Calculated properties

| Compound | Symmetry | System | Functional | Remark | Result | lab value |
|---|---|---|---|---|---|---|
| In$_2$Al$_3$PAs$_4$ | Imm2, No. 44 | V$_{In}^{×}$ center (next to 4 As), supercell size: 30 atoms | GGA-PBEsol | - | calculated maximum bandgap in the neighbourhood of the Fermi energy 0.901 eV; calculated HOMO-LUMO gap 0.000 eV | - |
| BH3S | Pmc21 | Se substituting for S, 1 in 12 | optB88-vdW | - | calculated maximum bandgap in the neighbourhood of the Fermi energy 4.732 eV; calculated HOMO-LUMO gap 4.732 eV | - |
| ZrTiI$_4$ | - | isolated sheet | HSE06 hybrid DFT | doubtful: the cells may be in different spin or electronic states, so their differences needn't come from the stated change | calculated maximum bandgap in the neighbourhood of the Fermi energy 0.589 eV | - |
| Cd$_3$Hg$_3$S$_4$Te$_2$ | P3m1, No. 156 | V$_{S}^{×}$ center (site 1 of 4), supercell size: 48 atoms | HSE06 hybrid DFT | - | calculated maximum bandgap in the neighbourhood of the Fermi energy 0.267 eV; calculated HOMO-LUMO gap 0.267 eV | - |
| FeGa$_3$ | P4$_2$/mnm, No. 136 | Hf$_{Fe}$ center, 1 out of 8 | HSE06 hybrid DFT | - | calculated maximum bandgap in the neighbourhood of the Fermi energy 0.531 eV; calculated HOMO-LUMO gap 0.531 eV | - |
| Cs$_2$PdHgBr$_6$ | I4/mmm, No. 139 | S$_{Br}$ center (next to 1 Pd), 1 out of 24 | HSE06 hybrid DFT | doubtful | calculated maximum bandgap in the neighbourhood of the Fermi energy 1.666 eV; calculated HOMO-LUMO gap 1.666 eV | - |
| K$_4$MnCl$_6$ | Im-3m, No. 229 | V$_{Mn}^{×}$ center, supercell size: 44 atoms | r2SCAN meta-GGA | - | calculated maximum bandgap in the neighbourhood of the Fermi energy 1.840 eV; calculated HOMO-LUMO gap 0.000 eV | - |
| WMo3S4Se4 | P-6m2 | neutral Se vacancy (next to 3 Mo), 36-atom cell | HSE06+D3 | - | calculated maximum bandgap in the neighbourhood of the Fermi energy 0.715 eV; calculated HOMO-LUMO gap 0.715 eV | - |
| Mo$_2$Se$_3$Te | - | I$_{Se}$ center (site 2 of 3) in a sheet, 1 out of 18 | GGA-PBEsol | - | calculated maximum bandgap in the neighbourhood of the Fermi energy 1.230 eV; calculated HOMO-LUMO gap 0.000 eV | - |
| Rb2Zn2OS2 | C2/m | - | GW (G₀W₀@r²SCAN) | - | calculated maximum bandgap in the neighbourhood of the Fermi energy 3.854 eV; calculated HOMO-LUMO gap 3.854 eV | - |
| AgAlSe$_2$ | P3m1, No. 156 | Ge$_{Al}$ center, dopant: Ge, 25% | TASK | - | calculated maximum bandgap in the neighbourhood of the Fermi energy 0.450 eV; calculated HOMO-LUMO gap 0.000 eV | undoped AgAlSe2 (I-42d): band gap 2.55 eV |
| h-LiMnBO$_3$ | - | - | HSE12s | not the ground state | calculated maximum bandgap in the neighbourhood of the Fermi energy 4.418 eV; calculated HOMO-LUMO gap 4.418 eV; highest spin moment of any atom 4.399 Bohr magnetons | - |